First-principles data

[HSEsol] gamma-cesium lead triiodide (Pnma, #62), (010) surface plane, film thickness 4.9 Å: ionization potential (IP) = 6.66 eV; vs observed: CsPbI3 (orthorhombic perovskite, Pnma): ionisation energy = 6.25 eV (film, UPS with fitted band onset)
[PBEsol] InGaSb2 (P3m1), (11-20) surface, 4.5 Å film: ionization potential (IP) = 5.07 eV
[LDA] monoclinic InGa2Al3Sb6 (C2, #5), (100) surface plane, film thickness 6.7 Å: ionization potential (IP) = 5.10 eV
[rev-vdW-DF2] trigonal WSeTe (P-3m1, #164), isolated sheet, thickness of 2 layers: ionization potential (IP) = 5.43 eV
[r2SCAN] Ge2SSe, neutral Se-on-Ge antisite (next to 2 S and 1 Se) in a sheet, 32-atom cell (remark: doubtful): ionization potential (IP) = 4.39 eV
[r²SCAN+D3(BJ)] trigonal ordered In0.5Ga0.5S (P-3m1, #164), isolated sheet, thickness of 2 layers: ionization potential (IP) = 6.18 eV
[PBE] SnSiC2 (R3m), (11-20) surface, 10.0 Å film: ionization potential (IP) = 4.98 eV
[PBEsol] rhombohedral PbSnSSe (R3m, #160), (11-20) surface plane, film thickness 4.2 Å: ionization potential (IP) = 4.72 eV
[PBE+D3(BJ)] 4H-PbI2 (P63mc), sheet, 3 layers: ionization potential (IP) = 6.17 eV
[PW91] hexagonal GaVC2 (P6_3mc, #186), (11-20) surface plane, film thickness 6.6 Å: ionization potential (IP) = 4.61 eV
[r2SCAN] rhombohedral B4N3P (R-3m, #166), isolated sheet, 1 ML (remark: doubtful): ionization potential (IP) = 6.04 eV
[LDA] cubic diamond (carbon), (110) surface plane, H-terminated 18.9 Å slab: ionization potential (IP) = 3.15 eV
[PBE+D4] rhombohedral GaAlO3 (R-3, #148), (0001) surface plane, film thickness 8.9 Å: ionization potential (IP) = 6.73 eV
[HSE06] monoclinic BiSbS3 (Cm, #8), isolated sheet, 1 ML: ionization potential (IP) = 6.66 eV
[rev-vdW-DF2] monoclinic ordered SnS0.5Se1.5 (Pc, #7), isolated sheet, thickness of 2 layers (remark: doubtful): ionization potential (IP) = 6.17 eV
[PBE] WS2, neutral S vacancy in a sheet, 36-atom cell: ionization potential (IP) = 5.67 eV
[PBE] tetragonal ordered Sn0.5Ge0.5O2 (P-42_1m, #113), (100) surface plane, film thickness 9.2 Å: ionization potential (IP) = 7.95 eV
[PBE] zinc-blende ZnTe, (110) surface plane, film thickness 8.6 Å: ionization potential (IP) = 5.14 eV; vs observed: ionisation energy = 5.75 eV ((110) face)
[PW91] rutile magnesium fluoride, (001) surface plane, film thickness 7.5 Å: ionization potential (IP) = 7.79 eV
[HSE06@PBE] AlBN2, (11-20) surface slab, ca. 7 Å thick, outermost nitrogen exchanged for antimony: ionization potential (IP) = 5.42 eV
[r2SCAN] monoclinic ScAl5N6 (C2/m, #12), (010) surface plane, film thickness 8.8 Å: ionization potential (IP) = 4.85 eV
[LDA] hexagonal-diamond Ge (P63/mmc), (10-11) surface, 14.0 Å film, hydrogen-capped: ionization potential (IP) = 3.96 eV
[HSE06] trigonal Ga3SbAs2 (P3m1, #156), (11-20) surface plane, film thickness 8.4 Å: ionization potential (IP) = 5.21 eV
[PBEsol] orthorhombic AlGa2As3 (Cmc2_1, #36), (010) surface plane, film thickness 3.5 Å: ionization potential (IP) = 5.43 eV
[r2SCAN] rhombohedral In4NP3 (R3m, #160), (11-20) surface plane, film thickness 4.1 Å: ionization potential (IP) = 5.67 eV
[LAK] hexagonal Ba3GaN3 (P6_3/m, #176), (0001) surface plane, film thickness 5.7 Å: ionization potential (IP) = 2.79 eV
[r2SCAN] W3Se4S2, sheet: ionization potential (IP) = 5.48 eV
[PBE+D3(BJ)] monoclinic ordered GaSe0.25S0.75 (Cm, #8), isolated sheet, 1 ML (remark: doubtful): ionization potential (IP) = 6.23 eV
[HSE06@PBE] antifluorite lithium selenide (Fm-3m, #225), (111) surface plane, film thickness 17.4 Å: ionization potential (IP) = 5.12 eV
[PBE+D3(BJ)] rhombohedral BiSbSTe2 (R3m, #160), isolated sheet, thickness of 2 layers (remark: doubtful): ionization potential (IP) = 5.81 eV
[PBEsol] zinc-blende cadmium oxide, (110) surface plane, film thickness 9.0 Å: ionization potential (IP) = 5.70 eV
[PBEsol+D3] cubic aluminum arsenide, (110) surface plane, film thickness 6.1 Å: ionization potential (IP) = 5.29 eV; vs observed: AlAs (F-43m): ionisation energy = 6 eV